DFT results

In the lab, InPd3 (I4/mmm) shows a formation enthalpy of -0.5509 eV/atom (powder, 320 K, liquid-tin solution calorimetry).
Q: What does r²SCAN give for InPd3 [P63/mmc]?
A: The ΔHf is -0.48 eV/atom.

Task: estimate the vdW-DF-cx result for GeReS3 [P1].
Answer: calculated electronic band gap 1.09 eV

Task: estimate the r²SCAN result for Fe5ZrO8 [R3m].
Answer: average volume per atom 11.1 Å^3/atom

Q: What does r2SCAN+U+rVV10 give for NiOHF [R3m] (remark: the magnetic order is undecided)?
A: The largest local moment is 1.71 μ_B, the saturation magnetisation μ_0M_s is 0.00 T and the energy advantage of parallel spin alignment over the best alternative arrangement is 0.0 meV per magnetic atom.

Q: What does r2SCAN+U give for Ga2CrO5 [P2/m] (remark: the magnetic order is undecided)?
A: The largest local moment is 2.03 μ_B, the saturation magnetisation μ_0M_s is 0.28 T, the absolute value of the spin polarization at EF is 100 % and the energy advantage of parallel spin alignment over the best alternative arrangement is 0.0 meV per magnetic atom.

Experimentally, RbF (Fm-3m) has a cohesive energy of 171.5 kcal/mol, or 3.718 eV per atom. Experimentally, RbF (NaCl structure, Fm-3m) has a density of 3.844 g/cm³ (298 K, X-ray density, X-ray diffraction).
Task: estimate the r²SCAN result for RbF [Cmcm].
Answer: mass per unit volume 4.35 g/cm³, energy relative to the most stable decomposition products 55 meV/atom and cohesive energy per atom 3.63 eV/atom

Q: What does r²SCAN give for AlVTi2 [P42/mmc]?
A: The average volume per atom is 16.0 Å^3/atom.

Q: What does r2SCAN+U give for CuBaO2 [Cmcm]?
A: The ΔHf is -1.91 eV/atom.

Q: What does GGA-PBEsol give for Fe5Ni5Si6 [Amm2]?
A: The K0 is 202 GPa.

Q: What does r²SCAN give for SrGa2GeN4 [Pc]?
A: The calculated direct band gap is 2.09 eV.

Task: estimate the r2SCAN+rVV10 result for a NO2(11-26) slab [R-3] (remark: perhaps lowered by a distortion).
Answer: surface energy per unit area 0.04 J/m2

Task: estimate the DD-RSH-CAM with spin-orbit coupling result for HfBaSe3 [Pnma].
Answer: calculated electronic band gap 1.25 eV

Q: What does r2SCAN+U give for VScMnO5 [C2/c]?
A: The largest local moment is 4.19 μ_B, the saturation magnetisation μ_0M_s is 0.00 T and the energy advantage of parallel spin alignment over the best alternative arrangement is -11 meV per magnetic atom.

As measured, SiB4 (boron-carbide type, R-3m) has a density of 2.44 g/cm³ (300 K, pycnometric).
Task: estimate the r2SCAN+rVV10 result for SiB4 [Cmc21].
Answer: mass per unit volume 2.52 g/cm³ and cohesive energy per atom 5.88 eV/atom

Q: What does r²SCAN give for VCu3O6 [C2/c] (remark: the magnetic order is undecided)?
A: The largest local moment is 0.57 μ_B and the saturation magnetisation μ_0M_s is 0.00 T.

Q: What does r²SCAN give for Al7B16 [P6/mmm] (no spin)?
A: The ΔHf is -0.06 eV/atom.

Task: estimate the r2SCAN+U result for V2PdMgO6 [C2/m].
Answer: mass per unit volume 4.61 g/cm³, energy relative to the most stable decomposition products 53 meV/atom and Fermi-level density of states 0.13 per eV per atom

Task: estimate the r²SCAN result for Ti3B2 [Cmmm].
Answer: average volume per atom 12.0 Å^3/atom

Q: What does r²SCAN give for ThB [Pnma] (no spin)?
A: The mass per unit volume is 10.24 g/cm³, the cohesive energy per atom is 6.35 eV/atom and the Fermi-level density of states is 0.772 per eV per atom.

Q: What does r2SCANh give for WNa2O4 [P63/mmc]?
A: The total magnetic moment per atom is 0.00 μB per atom.

Experimentally, Mg3As2 (Pn-3m) has a volume of 22.70 Å³/atom (diffraction).
Task: estimate the r²SCAN result for beta-Mg3As2 [P-3m1].
Answer: average volume per atom 21.2 Å^3/atom

Q: What does r2SCAN0 give for YNdCa2Li2F12 [Pc]?
A: The ΔHf is -4.18 eV/atom.

Task: estimate the r²SCAN result for YLiTe2 [P2/m].
Answer: calculated electronic band gap 1.48 eV

Q: What does r2SCAN+DMFT at 600 K with a fixed double counting, paramagnetic give for TiFeAl [P-3m1]?
A: The PM-state E_gap (DMFT) is 0.0 eV, the max. local √⟨m_z²⟩ (DMFT) is 1.68 μ_B and the maximum persistent local moment μ_loc (one Cartesian component, paramagnetic DMFT) is 0.10 μ_B.

Task: estimate the r²SCAN result for Fe9Si3O16 [R3m].
Answer: mass per unit volume 5.03 g/cm³, energy relative to the most stable decomposition products 62 meV/atom and cohesive energy per atom 5.56 eV/atom

Q: What does r²SCAN give for a Nb4HfBa2O9(001) slab [P4/mmm]?
A: The surface energy per unit area is 1.11 J/m2.

Task: estimate the r2SCAN+U result for Hf2TiO5 [P1].
Answer: total magnetic moment per atom 0.00 μB per atom

Q: What does r²SCAN give for CoMoMg [Ama2]?
A: The mass per unit volume is 6.12 g/cm³, the energy relative to the most stable decomposition products is 80 meV/atom, the cohesive energy per atom is 3.94 eV/atom and the Fermi-level density of states is 0.63 per eV per atom.

Q: What does HSE give for Te8O17F15 [P-1]?
A: The calculated electronic band gap is 2.91 eV.

Task: estimate the r2SCAN+U result for Li2CoO2 [P42/nmc].
Answer: calculated electronic band gap 2.55 eV

Task: estimate the r²SCAN result for W2SrO7 [P1].
Answer: average volume per atom 14.3 Å^3/atom

Task: estimate the AFQMC on the volume (with the RPA's size correction) result for InMgF5 [C2/c].
Answer: AFQMC bulk modulus 96 GPa, volume from auxiliary-field quantum Monte Carlo 13.01 Å^3/atom and AFQMC volume correction -0.5 %